First-principles data

crystal, symmetry, system, expt., functional, remark, theoretical band-gap energy [eV]
LaAuOS, Cmme, -, -, HSE, -, 1.58
rhombohedral In₄Se₃, R3̄m, -, In4Se3 (Pnnm): band gap 0.65 eV, HSE, -, 0.00
tetragonal Zn₃Al, I4/mmm, -, -, LDA, -, 0.00
tetragonal Cs₂K₂Mg₄Bi₃Sb, I4mm, -, -, GW (G0W0 from r²SCAN), -, 1.34
triclinic KCdSbBr₃Cl₃, P1, -, -, HSE, -, 3.90
bronze-phase TiO₂, -, +1% [010] uniaxial strain, "TiO2 (TiO2 (B), C2/m): band gap 3.0 eV (n-type)", SCAN0, -, 5.40
tetragonal Hf₂RhAu₃, P4mm, -0.5% [110] uniaxial strain, -, HISS, -, 0.00
tetragonal BaSrCuO₂Se, I4/mmm, -, -, HSEsol, -, 0.00
wurtzite BP, -, +2% [112̄0] uniaxial strain, "unstrained BP (zinc blende, F-43m): band gap 2.0 eV", GFN1-xTB (tight binding), -, 2.41
BaSr3Pd, I4mm, -, -, HSE, -, 0.00
monoclinic HgBe₃S₂Te₂, Cm, -, -, HSE, -, 0.00
tetragonal BaSr₂Zr₃O₉, P4/mmm, -, -, PBE0-1/3, -, 6.32
orthorhombic Ga₂SeTe₂, Imm2, at 8 gigapascals, "Ga2SeTe2 (defect zincblende, vacancies without long-range order, F-43m) at ambient pressure: band gap 1.27 eV (optical transmission and reflectance)", HSE, -, 1.26
Nb2B, R-3m, on the lattice of Zr2B, -, HSE12s, -, 0.00
rhombohedral CrPdFeNi₃, R3m, -, -, AM05, not the ground state, 0.00
orthorhombic SiSn, Pmma, at 8 gigapascals, -, HSE, -, 0.00
tetragonal SnSi₆C, P4̄2m, under biaxial strain of -2.4% in the (001) plane, -, HSE, -, 0.00
orthorhombic LaBiGa₂O₆, Imm2, -, -, RS-DDH+SOC, -, 3.94
monoclinic Ba₂LaSbO₆, C2/m, -, -, LDA, -, 4.03
Sc2S, P4/nmm, +0.75% biaxial strain in the (100) plane, -, r²SCAN, -, 0.00
rhombohedral Cd₃SnS₃Te, R3m, -, -, GW (G0W0 from r²SCAN), -, 2.08
tetragonal Ba₂PtAgN, P4/mmm, -, -, GGA-PBEsol, -, 0.00
monoclinic Sr₃CaSe₈, P2, -, -, HSE, -, 1.45
TaNb2Mn, Immm, -, -, WC, -, 0.00